DFT results

PBEsol predicts that fluorite-type In2Au has an electronic density of states near the Fermi level (within about 0.2 eV) of 0.347 states/eV per atom, a mean carrier speed at the Fermi energy of 11.42 10⁵ m/s and a melting point of 718.1 K. Experiment gives it a melting point of 817 K.

PET-MAD-S 1.6 (machine-learned potential) predicts that NbTaP2 (space group P-6) has a lowest Γ-point phonon frequency excluding acoustic modes (imaginary reported as negative) of -51.62 cm⁻¹.

PBE gives Sn2ZnMgO6 (space group R3) a lowest Γ-point phonon frequency excluding acoustic modes (imaginary reported as negative) of 114.0 cm⁻¹.

SevenNet-l3i5 (machine-learned potential) gives Ta2LiCsO6 (space group R3m) (remark: without LO-TO splitting) an ω_max(Γ) of 863 cm⁻¹.